Simulation summary

GGA-PBEsol predicts that ZnMn2O4 (I41/amd, no. 141) (remark: the highest of several in any direction) has a LO(Γ) frequency of 672 cm-1.
B3LYP gives α-SnS (Pnma, no. 62) an electronic part of the relative permittivity (εel) of 6.80. As measured, it has an electronic permittivity of 14 (single crystal, along c, 300 K, oscillator fit to polarised far-infrared reflectivity).
OFR2 predicts that NbF5 (C2/m, no. 12) has a calculated direct gap Eg^dir of 5.07 eV.
G0W0 from PBE gives triclinic RuP4 (using the r²SCAN-relaxed structure) a calculated direct gap Eg^dir of 1.70 eV. In the lab, it shows a band gap of 0.64 eV (h, triclinic, powder, 400 to 550 K, thermal gap, twice the resistivity activation energy, resistivity vs temperature).
LAK gives Na2MoO4 (Fd-3m, no. 227) a length of lattice vector a of 9.027 Å. When it is measured, a = 9.109 Å (298 K, time-of-flight neutron powder diffraction).
r2SCAN+D4 gives rock-salt BaO (Fm-3m, no. 225) a formation energy of -2.8 eV atom⁻¹. Experiment gives it a formation enthalpy of -133.5 kcal/mol (298 K).
SCAN gives Nb2AlC MAX phase (P63/mmc, no. 194) (remark: without LO-TO splitting) a highest optical phonon frequency at Γ of 638 cm-1.
r²SCAN predicts that K2B4O7 (P-1, no. 2) has a formation energy of -2.6 eV atom⁻¹. As measured, K2B4O7 (phase not stated) has a formation enthalpy of -796.9 kcal/mol, or -2.658 eV/atom (polycrystal, 298 K, solution calorimetry).
rev-vdW-DF2 gives BaB6 (Pm-3m, no. 221) a length of lattice vector a of 4.255 Å. As measured, it has a = 4.28 Å (CaB6 type, X-ray diffraction).
BEEF-vdW predicts that Cu2Sb-type Mn2Sb has a total magnetic moment per atom of 0.3 μ_B/atom. Experiment gives it a net moment of 0.58 μB/atom (roughly, on a bulk sample).
LDA gives Os2Si3 (Pbcn, no. 60) a length of lattice vector a of 11.078 Å, a unit-cell parameter b of 8.917 Å and a c of 5.548 Å. When it is measured, a = 11.094, b = 8.927, c = 5.551 Å (diffraction, on the paper's own axes).
HSE predicts that Tl3CuNb2Se12 (P21/c) (on the r2SCAN+rVV10 structure) (remark: it relaxed far from the starting structure) has a calculated band gap Eg of 1.7 eV.
rev-vdW-DF2 predicts that Gd(NO3)(OH)2 (P21) has a Gd spin moment of 6.84 μ_B.
BEEF-vdW predicts that GdPt2 (Fd-3m, no. 227) has a volume per atom of 20 Å³/atom. In experiments on GdPt2 (Fd-3m), the volume is 18.54 Å³/atom (diffraction).
GGA-PBE gives pyrite-type RuS2 (Pa-3, no. 205) a formation energy of -0.6 eV atom⁻¹. In the lab, it shows a formation enthalpy of -49.2 kcal/mol, or -0.711 eV/atom (298 K).
r²SCAN predicts that Ca3WO6 (P21/c) has a volume per atom of 13 Å³/atom. Measurements on Ca3WO6 (P21/c) find a volume of 12.91 Å³/atom (diffraction).
GGA-PBE gives spinel Co3O4 a calculated direct gap Eg^dir of 0.35 eV.
AM05 gives monoclinic WO3 (P21/c, no. 14) a volume per atom of 14 Å³/atom. As measured, WO3 (P21/c) has a volume of 13.24 Å³/atom (diffraction).
SCAN gives Cr3C2 (Pnma, no. 62) a bulk modulus K of 244 GPa. When Cr3C2 (Pnma) is measured, the bulk modulus is 292 GPa (powder, synchrotron XRD in a diamond anvil cell to 44.5 GPa).
optB88-vdW gives Ta (Im-3m, no. 229) a length of lattice vector a of 3.309 Å. When it is measured, a = 3.303 Å (293 K, X-ray diffraction).
r²SCAN predicts that SrMgF4 (P21) has a volume per atom of 13 Å³/atom. As measured, SrMgF4 (P21) has a volume of 13.20 Å³/atom (150 K, diffraction).
r²SCAN predicts that MgZn2-type GdRu2 has a volume per atom of 18 Å³/atom.
PBE+D3 gives Re2Al (I4/mmm, no. 139) a formation energy of -0.3 eV atom⁻¹.
rVV10 gives rock-salt CaSe (Fm-3m) an isotropic shear modulus of 33.7 GPa, a polycrystalline elastic modulus E of 82.6 GPa, a ν_iso of 0.226, an elastic tensor component C11 of 112 GPa, an elastic tensor component C12 of 19.4 GPa and an elastic tensor component C13 of 19.4 GPa.